Calculated properties

| Compound | Symmetry | System | Functional | Remark | Calculated minimum direct energy gap [eV] | expt. |
|---|---|---|---|---|---|---|
| trigonal In5GaN6 | P31m | - | HSEsol | - | 0.908 | - |
| trigonal Se | P3_221 | at a pressure of 4 GPa | DFT (PBE) | doubtful: the gap is so narrow that the bands may be crossed or inverted | 0.113 | Se (β, P21/c) at ambient pressure: band gap = 1.74 eV |
| WSTe | - | two-dimensional (2D) nanosheet | DFT (PBE) | - | 1.546 | - |
| wurtzite ZnTe | P63mc | - | PBE0@PBE | - | 2.981 | ZnTe (P63mc): band gap = 2.3 eV (nanostructure, micro-photoluminescence of single nanowires at room temperature) |
| monoclinic ordered Sn0.25Ge0.25Si0.5O2 | Pm | at a pressure of 5 GPa | rSCAN | - | 2.916 | - |
| orthorhombic BaSrHfPbO6 | Pmm2 | - | HSE06 hybrid DFT | - | 2.962 | - |
| rhombohedral MgTiO3 | R-3 | using the CdTiO3 cell parameters | HSEsol | - | 5.045 | unstrained MgTiO3 (geikielite, R-3): band gap = 3.7 eV |
| orthorhombic ordered GeTe0.5Se0.5 | Pmc2_1 | +2.4% biaxial strain in (001), no Poisson relaxation | HSE06 hybrid DFT | - | 1.134 | - |